{"compound": "In₅P₂As₃", "space_group": "Imm2, #44", "system": "under biaxial strain of +1.5% in the (010) plane, other dimensions fixed", "method": "HSE06", "calculated Eg^dir [eV]": 0.517, "experiment": "In5P2As3 (alloy, F-43m): band gap 0.79 eV (film, 77 K, photoluminescence)"}
{"compound": "HfZr₂O₆", "space_group": "Immm, #71", "method": "HSE06@PBE", "calculated Eg^dir [eV]": 5.642}
{"compound": "BAs", "system": "2D slab", "method": "HSE06@PBE", "calculated Eg^dir [eV]": 1.205}
{"compound": "Bi₂CdS₄", "space_group": "I4̄2d, #122", "method": "HSE06", "calculated Eg^dir [eV]": 1.893}
{"compound": "InGaS2", "system": "sheet", "method": "LDA", "calculated Eg^dir [eV]": 1.955}
{"compound": "MgZnSSe", "space_group": "P3m1, #156", "method": "PBE0@PBE", "calculated Eg^dir [eV]": 3.391}
{"compound": "Ta₃NbO₁₀", "space_group": "Pm, #6", "method": "HSE06@PBE", "calculated Eg^dir [eV]": 4.696}
{"compound": "AlTaO4", "space_group": "I41/a", "method": "PBE", "calculated Eg^dir [eV]": 3.638}
{"compound": "SnSi₃CGe₃", "space_group": "Cm, #8", "method": "PBE", "calculated Eg^dir [eV]": 0.248}
{"compound": "SnS2", "space_group": "Fd-3m", "method": "PBE+D3", "calculated Eg^dir [eV]": 1.153, "experiment": "SnS2 (CdI2 type (C6), P-3m1): smallest direct gap 2.88 eV (direct transition, optical absorption)"}
{"compound": "MgZn3O4", "space_group": "Amm2", "system": "-2% uniaxial strain along [010]", "method": "HSE06@PBE", "calculated Eg^dir [eV]": 2.967, "experiment": "MgZn3O4 (alloy, P63mc): band gap 3.83 eV (film, optical absorption)"}
{"compound": "AgMgHBr₂", "space_group": "P2/m, #10", "system": "at the lattice parameters of NaMgHBr₂", "method": "PBE+U", "calculated Eg^dir [eV]": 2.167}
{"compound": "Sn₂MgO₃", "space_group": "P4/nmm, #129", "system": "under biaxial strain of -2.25% in the (001) plane, other dimensions fixed", "method": "rev-vdW-DF2", "calculated Eg^dir [eV]": 1.196}
{"compound": "BaSrTi2O6", "space_group": "P4/mmm", "method": "LDA", "calculated Eg^dir [eV]": 2.027, "experiment": "BaSrTi2O6 (alloy, Pm-3m): smallest direct gap 3.96 eV (film, optical transmittance)"}
{"compound": "SiO₂", "space_group": "Pna2₁, #33", "system": "+3% strain along [001], no Poisson relaxation", "method": "PBE", "calculated Eg^dir [eV]": 5.481, "experiment": "unstrained SiO2 (P42/mnm): optical gap 8.75 eV (single crystal, 290 K, optical absorption threshold)"}
{"compound": "Si2N2O", "space_group": "Cmc21", "system": "-1% biaxial strain in the (100) plane", "method": "PBE0@PBE", "calculated Eg^dir [eV]": 7.352}
{"compound": "W₂MoO₉", "space_group": "Cmmm, #65", "system": "under biaxial strain of +2% in the (010) plane, other dimensions fixed", "method": "HSE06@PBE", "calculated Eg^dir [eV]": 2.469}
{"compound": "SiSe₂", "space_group": "Ibam, #72", "method": "GW (G0W0 from PBE)", "calculated Eg^dir [eV]": 3.136}
{"compound": "LaLuSc₂O₆", "space_group": "P3̄m1, #164", "method": "HSE06", "calculated Eg^dir [eV]": 4.847}
{"compound": "GaAlO3", "space_group": "R-3", "system": "-1.2% uniaxial strain along [0001]", "method": "PBE", "calculated Eg^dir [eV]": 3.908, "experiment": "GaAlO3 (alloy, R-3c): band gap 6.45 eV (film, XPS energy-loss onset)"}
{"compound": "LiPF₆", "space_group": "R3̄, #148", "system": "+1% (0001) biaxial strain", "method": "PBEsol", "calculated Eg^dir [eV]": 7.554}
{"compound": "Pb₃Zn₃SSe₅", "space_group": "P3m1, #156", "method": "HSE06", "calculated Eg^dir [eV]": 1.241}
{"compound": "ferroelectric LiTaO3", "space_group": "R3c", "system": "+0.5% biaxial strain in the (0001) plane", "method": "PBE0@PBE", "calculated Eg^dir [eV]": 6.264, "experiment": "unstrained LiTaO3 (R3c): smallest direct gap 4.9 eV (298 K)"}
{"compound": "AlSe", "system": "2D slab, uniaxial strain of -0.75% parallel to the shortest primitive vector", "method": "HSE06@PBE", "calculated Eg^dir [eV]": 3.421}